Q: What does HSE12+SOC give for beta-CdP2 [P43212]?
A: The computed electronic band gap is 2.38 eV.
In experiments on it, the band gap is 2.06 eV (single crystal, 300 K).

Task: estimate the DFT (PBEsol) result for Ru3Ir [P-6m2, #187].
Answer: computed electronic band gap 0.00 eV